Simulation summary

DFT-PBEsol gives GeGa2Te4 [I-4m2, no. 119] a ρ_calc of 6.487 g/cm³, a mean nearest-neighbour distance of 2.783 Å, an a-axis length of 5.739 Å, a c lattice constant of 11.23 Å and an average nearest-neighbor distance at the 6-coordinate Ga site of 2.838 Å.
DFT-PBEsol gives ZrTaNb2N4 [R-3m, no. 166] (at 8 GPa) a density of electronic states g(E) within roughly 0.2 eV on either side of the Fermi level of 0.379 states/eV per atom.
DFT (LDA) predicts that HgZnSSe [R3m, no. 160] (remark: without LO-TO splitting) has a top zone-centre optical mode of 308 cm⁻¹.
DFT-PBEsol predicts that SnSi7C8 [P3m1] (remark: without LO-TO splitting) has a top zone-centre optical mode of 934 cm⁻¹.
PBE0@PBE gives SrZrO3 [Cmcm, no. 63] a calculated Eg of 6.18 eV.
DFT-PBEsol gives Cu6TaNbTe8 [P-42m, no. 111] a heat of formation of -0.24 eV per atom.
rigid-ion Morse (force field) gives α-quartz SiO2 [P3_121, no. 152] a C44 of 49.43 GPa, a ν_VRH of 0.105, a longitudinal sound velocity vl (polycrystalline) of 5.936 km s⁻¹, an aggregate shear-wave velocity VS of 3.943 km s⁻¹ and a θD from the mean sound velocity of 550.7 K. In the lab, it shows a C44 of 58.65 GPa (quartz, single crystal), a Poisson's ratio of 0.08 (quartz, isotropic mean value for mineral), a longitudinal speed of sound of 6.03 km/s (quartz, mean value for mineral), a transverse speed of sound of 4.05 km/s (from the elastic constants, on a single crystal) and a Debye temperature of 560 K (quartz, single crystal, low-temperature limit).
BLYP predicts that Ca2CdNiO6 [P4/mmm, no. 123] (remark: doubtful: it includes the strain energy of another functional's geometry) has a heat of formation of -1.41 eV per atom.
DFT-PBEsol predicts that InAlN2 [P3m1, no. 156] (+3% biaxial strain in the (0001) plane) has an atomic volume of 13.4 Å^3/atom.
DFT-PBEsol predicts that ScAlO3 [Cm, no. 8] (-1.6% uniaxial strain along [100]) has an E(ε) − E(0) of 1.081 meV atom⁻¹ and a σ_uniaxial (tensile > 0) of -1.963 GPa.
GFN1-xTB (tight binding) predicts that zinc-blende BN (-1% biaxial strain in the (001) plane) has a lowest q = 0 optical phonon frequency ν_opt (minus sign if imaginary) of 1019 cm⁻¹.
DFT-PBEsol predicts that Fe2Ni [Cmme, no. 67] has an atomic volume of 10.8 Å^3/atom.
DFT (r2SCAN) gives InGa3Al2As6 [P3m1, no. 156] (+1% biaxial strain in the (11-20) plane, other dimensions held) a mean nearest-neighbour distance of 2.490 Å, a shortest In–neighbor distance in the first coordination shell of 2.577 Å and a longest In–neighbour distance in the first coordination sphere of 2.662 Å.
DFT-PBE predicts that Sr2Mn2Pb [Pbam] has an a-axis length of 7.428 Å, a b-axis length of 7.554 Å and a c lattice constant of 5.122 Å.
DFT-PBEsol gives RuCo2Ni2Si10 [R3m] (+1.2% biaxial strain in the (0001) plane) a density of electronic states g(E) within roughly 0.4 eV on either side of the Fermi level of 0.306 states/eV per atom, an E(ε) − E(0) of 2.743 meV atom⁻¹ and an average in-plane stress (tensile positive) of 2.997 GPa.
DFT-PBEsol predicts that Zn2PH [P-6m2, no. 187] (at 4 GPa) has an atomic volume of 15.0 Å^3/atom.
DFT-PBE predicts that a nanosheet of InSe has a VBM depth below vacuum of 5.94 eV.
revTPSS predicts that AlSi2TaO8 [I-4m2, no. 119] (on the lattice of ScSi2TaO8) has a reciprocal of the direction-averaged inverse hole effective mass of 2.250 m0.
CHGNet 0.3.0 (machine-learned potential) predicts that W4Mo3N7 [P-6m2, no. 187] (+2.4% biaxial strain in the (11-20) plane) has an atomic volume of 10.5 Å^3/atom.
revTPSS predicts that Ga2AlN2As [P3m1, no. 156] has a density of electronic states g(E) within roughly 0.4 eV on either side of the Fermi level of 0.168 states/eV per atom.
MACE-MPA-0 (machine-learned potential) predicts that wurtzite AlN (-1% biaxial strain in the (10-10) plane) has an E(ε) − E(0) of 2.213 meV atom⁻¹ and an average in-plane stress (tensile positive) of -3.328 GPa.
DFT (r2SCAN) predicts that Cs2AgCrCl6 [P-3m1] has a magnetization M of 0.30 μB per atom.
EAM (force field) gives CoNiCu [I4mm, no. 107] (-0.5% uniaxial strain along [110]) an atomic volume of 11.3 Å^3/atom.
DFT-PBE predicts that Mn4Co4PbSi3 [Pm, no. 6] has a largest on-site spin moment of 3.100 Bohr magnetons.
DFT-PBE predicts that Na2H2OSe [Pm] (at 12 GPa) has a calculated Eg of 2.43 eV.
PET-OMAD-S (machine-learned potential) predicts that RhCuAl4 [P4/mmm, no. 123] has a Hill-averaged shear modulus GH of 51.42 GPa, an isotropic Young's modulus in the Voigt–Reuss–Hill (VRH) scheme of 133.6 GPa, a C11 of 191.6 GPa, a C12 of 39.26 GPa, a C13 of 85.00 GPa and a C33 of 212.3 GPa.
DFT-PBEsol gives MnNiSb [F-43m, no. 216] (on the lattice of MnPtSb) a calculated Eg of 0.00 eV. Measurements on unstrained MnNiSb (C1_b half-Heusler, F-43m) find a band gap of 0 eV (metallic, no gap).
DFT-PBE gives AgCaLaTeO6 [F-43m, no. 216] a heat of formation of -1.66 eV per atom.
MACE-MPA-0 (machine-learned potential) gives BaSrV2S6 [P-6m2, no. 187] a heat of formation of -1.31 eV per atom.
DFT (LDA) gives rock-salt TiC [Fm-3m] a density of electronic states g(E) within roughly 0.2 eV on either side of the Fermi level of 0.148 states/eV per atom.
DFT-PBEsol gives SnGe3SSe3 [Pmm2, no. 25] (at 8 GPa) an a-axis length of 3.827 Å, a b-axis length of 5.442 Å, a c lattice constant of 7.675 Å, a ρ_calc of 6.291 g/cm³, a mean nearest-neighbour distance of 2.666 Å and a shortest Se–neighbor distance in the first coordination shell of 2.664 Å.
DFT-PBE gives NaLiNb2O6 [R3, no. 146] (at 1.5 GPa) an atomic volume of 11.8 Å^3/atom.